GeHfO3 (P4mm) by DFT-LDA => average volume per atom 13.2 A^3/atom
tin oxide (SnO) (Pmn21, #31), sheared by +1.8% between the [001] and [010] axes by rev-vdW-DF2 (remark: doubtful: the differences between the cells may be largely numerical noise or rounding) => conduction-band effective mass 0.34 m_0
bromoform (CHBr3) (P63), at 8 GPa by r²SCAN => conduction-band effective mass 0.71 m_0
niobium molybdenum silicide (NbMoSi) (Pnma, #62) by r²SCAN => ΔEf -0.53 eV atom⁻¹
ordered Sn0.1875Ge0.75Si0.0625 (R3m, #160), (0001) in-plane biaxial strain of +1.6% by vdW-DF => calculated VBM–CBM gap 0.00 eV
gallium chloride (GaCl3) (P-1, #2) by vdW-DF3-opt2 => average volume per atom 28.1 A^3/atom [experiment: GaCl3 (C2/m): volume = 29.31 Å³/atom (diffraction)]
In2AlBSb4 (Amm2, #38) by GGA-PBEsol => ΔEf 0.19 eV atom⁻¹
cesium yttrium bismuth sulfide (Cs2YBiS4) (P2/m, #10) by vdW-DF3-opt1 => calculated VBM–CBM gap 1.94 eV
intermetallic NiAgCu6 (Pmm2, #25) by GGA-PBEsol => average volume per atom 11.9 A^3/atom
MoSiGe (P3212, #153), (11-20) in-plane biaxial strain of +0.75% by r²SCAN => total energy per atom referenced to zero strain 2.184 meV per atom, mean in-plane stress (negative in compression) 3.336 GPa
Hf2V2C3N (R-3m, #166) by PBEsol+DMFT => calculated VBM–CBM gap 0.00 eV
Sr2Ge3S8 (C2/m, #12) by DFT-LDA (remark: doubtful) => conduction-band effective mass 0.23 m_0